Calculated properties

Ti2Co3Ni2Al3 (space group P4mm)
functional: r2SCAN
cell volume per atom: 12.3 A^3/atom

Cr2NbTe6 (space group P-31m)
functional: PBEsol
remark: not the ground state
cell volume per atom: 25.0 A^3/atom

Ag2CdSiTe4 (space group I-4)
functional: r2SCAN
cell volume per atom: 31.6 A^3/atom

Zn2Hg3S2Te3 (space group Cm)
functional: PBEsol
cell volume per atom: 27.8 A^3/atom

CaAgAs (space group P-62m)
functional: r2SCAN
cell volume per atom: 21.4 A^3/atom
experiment: volume 21.32 Å³/atom (diffraction)

Zr3Pd5 (space group P4/mmm)
functional: r2SCAN
cell volume per atom: 17.6 A^3/atom

V4WIr5 (space group P4/mmm)
functional: PBEsol
cell volume per atom: 13.7 A^3/atom

magnesium metagermanate (MgGeO3) (space group P21/m), +3% [010] uniaxial strain
functional: rev-vdW-DF2
cell volume per atom: 12.5 A^3/atom
experiment: unstrained MgGeO3 (C2/c): volume 10.88 Å³/atom (293 K, diffraction)

PdCuSn4 (space group P4/mmm)
functional: r2SCAN+SOC
cell volume per atom: 22.4 A^3/atom

NaGaS2 (space group I-42d)
functional: PBEsol
cell volume per atom: 22.5 A^3/atom

TlFeSe2 (space group C2/m), -2% [010] uniaxial strain
functional: HSE03
remark: not the ground state; doubtful
cell volume per atom: 25.6 A^3/atom
experiment: unstrained TlFeSe2 (C2/m): volume 25.75 Å³/atom (diffraction)

ruthenium(III) iodide (RuI3) (space group C2/m)
functional: r2SCAN+rVV10
cell volume per atom: 32.6 A^3/atom

WMoSeTe3 (space group P3m1)
functional: r2SCAN+rVV10
cell volume per atom: 24.4 A^3/atom

Mg3Y3CuSi2 (space group P-62m)
functional: PET-MAD-S 1.6 (machine-learned potential)
cell volume per atom: 21.3 A^3/atom

vacancy-ordered double perovskite Rb2SeBr6, -2.4% [111] uniaxial strain
functional: r2SCAN
cell volume per atom: 32.9 A^3/atom

gamma-molybdenum monocarbide (space group P-6m2), +1% [1-100] uniaxial strain
functional: r2SCAN
cell volume per atom: 10.4 A^3/atom

AuBiAs (space group P213)
functional: PET-OMAD-S (machine-learned potential)
cell volume per atom: 23.5 A^3/atom

Rb2InGaAs2O (space group Cm), under an applied pressure of 4 GPa
functional: r2SCAN
cell volume per atom: 23.6 A^3/atom

Rb2NiH4 (space group I4/mmm)
functional: PBEsol
cell volume per atom: 19.2 A^3/atom

ordered Cd0.8Zn0.2S (space group R3m)
functional: r2SCAN
cell volume per atom: 24.2 A^3/atom

SrCa4MgS6 (space group C2/m)
functional: r2SCAN
cell volume per atom: 23.0 A^3/atom

germanium-III
functional: Tersoff (force field)
cell volume per atom: 21.8 A^3/atom
experiment: volume 20.45 Å³/atom (diffraction)

niobium diphosphide (NbP2) (space group C2/m)
functional: r2SCAN+rVV10
cell volume per atom: 16.0 A^3/atom

C10H7P3 (space group P-1)
functional: r2SCAN+rVV10
cell volume per atom: 12.3 A^3/atom